We ran PBEsol on intermetallic MoPt9 (P-6m2) and found that its mean atomic volume is 15.1 Å³ per atom.
When P3 Sb2 Tl1 (P-6m2) is calculated with r²SCAN+rVV10, the density of states within about 0.2 eV of the Fermi energy is 0.536 states/eV per atom.
Measurements on unstrained SrB2SnO6 (R-3) find a = 4.941, c = 16.768 Å (diffraction). We ran PBE on dolomite-type SrB2SnO6 (+2% biaxial strain in the (0001) plane) and found that its cell length a is 5.100 Å, its c is 16.71 Å, its D_calc is 4.287 g/cc, its average distance from each atom to its closest neighbor is 1.584 Å, its smallest first-neighbour distance of oxygen is 1.393 Å and its longest O bond length in the first coordination shell is 1.393 Å.
We ran PBE+D3(BJ) on Ga1 In1 S1 Se1 (P3m1) (at 3 GPa) and found that its theoretical bandgap is 0.73 eV.
We ran PET-OMAD-S+D3(BJ) (machine-learned potential) on the indium gallium yttrium nitride InGaY2N4 (P-42m) and found that its arithmetic mean of the Voigt and Reuss shear moduli is 39.05 GPa, its E_VRH is 106.8 GPa, its elastic stiffness constant C11 is 179.6 GPa, its elastic stiffness constant C12 is 127.4 GPa, its elastic stiffness constant C13 is 106.8 GPa and its elastic stiffness constant C33 is 168.0 GPa.
We ran PBEsol on HfZrCN (R3m) (-1.6% biaxial strain in the (0001) plane) and found that its density of states within about 0.2 eV of the Fermi energy is 0.242 states/eV per atom, its mean magnitude of the group velocity on the Fermi surface is 8.517 10⁵ m/s, its strain energy per atom is 10.88 meV per atom and its mean in-plane normal stress in the tension-positive convention is -9.162 GPa.
When intermetallic Ag3Cu3In2 (Pmm2) (-2% uniaxial strain along [100]) is calculated with PBEsol, the longest Ag bond length in the first coordination shell is 3.320 Å and the average strain perpendicular to the loading direction is 0.822 %.
When Ti2CN (P4/mmm) is calculated with r²SCAN, the heat of formation is -1.54 eV atom⁻¹.
We ran PBEsol on CaCuOS (Pmmm) (remark: doubtful) and found that its density of states within about 0.2 eV of the Fermi energy is 0.258 states/eV per atom.
When Na5InSe2S2 (P21) is calculated with PET-OMat-S (machine-learned potential), the mean atomic volume is 25.7 Å³ per atom.
We ran r²SCAN on PdPtS2 (P-3m1) and found that its mean atomic volume is 16.6 Å³ per atom.
We ran rigid-ion Morse (force field) on Ge1 O6 Si2 (C222) (+2% uniaxial strain along [100], other dimensions held) and found that its strain energy per atom is 3.437 meV per atom and its uniaxial tensile stress (negative in compression) is 3.673 GPa.
When intermetallic AuIn4 (Ccce) (-1% biaxial strain in the (010) plane) is calculated with LDA, the density of states within about 0.2 eV of the Fermi energy is 0.403 states/eV per atom.
We ran r²SCAN on HfZr3Se8 (R-3m) and found that its D_calc is 6.687 g/cc, its average distance from each atom to its closest neighbor is 2.675 Å, its cell length a is 4.998 Å, its c is 37.32 Å and its average nearest-neighbor distance at the 4-coordinate Se site is 2.858 Å.
We ran PET-OMat-S (machine-learned potential) on intermetallic Cu5NiSn2 (Pm) (+1.6% uniaxial strain along [001], other dimensions held) and found that its strain energy per atom is 1.764 meV per atom and its uniaxial tensile stress (negative in compression) is 2.429 GPa.
We ran PBE0 on the gallium aluminum antimonide GaAl5Sb6 (Pmm2) and found that its theoretical bandgap is 2.21 eV.